DFT results

Q: What does r2SCAN+rVV10 give for a random alloy of (BixCr1−x)2Te3 (x = 0.9585) in R-3m, rhombohedral?
A: The volume per atom is 34.7 Å³/atom.

Q: What does r2SCAN give for a random alloy of Zr3Nb3Ni16Ge7 in Fm-3m, cubic?
A: The volume per atom is 13.0 Å³/atom.

Q: What does r2SCAN+rVV10 give for a random alloy of CdTe1−xSx (x = 0.886) in F-43m, cubic?
A: The volume per atom is 25.9 Å³/atom.

Task: estimate the r2SCAN result for Ba3FeO5 in Pnma, orthorhombic.
Answer: volume per atom 17.5 Å³/atom

Q: What does r2SCAN give for a random alloy of Ti2GaC0.25N0.75 in P6_3/mmc, hexagonal?
A: The volume per atom is 13.1 Å³/atom.

Q: What does r2SCAN+rVV10 give for a random alloy of Ba1.476Ca1.524SnO in Pm-3m?
A: The volume per atom is 27.2 Å³/atom.

Task: estimate the r2SCAN result for a random alloy of LaxY1−xVO4 (x = 0.875) in I4_1/amd, tetragonal.
Answer: volume per atom 15.0 Å³/atom

Task: estimate the r2SCAN result for a random alloy of Nb2Al0.25In0.75C in P6_3/mmc, hexagonal.
Answer: volume per atom 15.5 Å³/atom

Q: What does r2SCAN+U give for a random alloy of NixMg1−xO (x = 0.625) in Fm-3m, cubic?
A: The volume per atom is 9.2 Å³/atom.

Q: What does r2SCAN+rVV10 give for Ca4O3(OH)2 in P-3m1, trigonal?
A: The volume per atom is 12.1 Å³/atom.

When C8H6Br2CdN4 (Cmcm) is measured, the volume is 13.17 Å³/atom (223 K, diffraction).
Q: What does r2SCAN+rVV10 give for C8H6Br2CdN4 in Cmcm, orthorhombic?
A: The volume per atom is 12.9 Å³/atom.

Q: What does r2SCAN+rVV10 give for a random alloy of Cd0.364Mg0.636Se in P63mc?
A: The volume per atom is 26.9 Å³/atom.